Computed values

Within DFT-LDA, La2RuVO6 (space group P4/mmm) (remark: doubtful) is found to have a density of states within about 0.2 eV of the Fermi energy of 0.508 states/eV per atom and a max. atomic spin moment ms of 0.734 Bohr magnetons.

pyrite-type PtP2 was studied in rev-vdW-DF2, where its V/N equals 15.9 Å³ per atom. Experimentally, it has a volume of 15.40 Å³/atom (diffraction).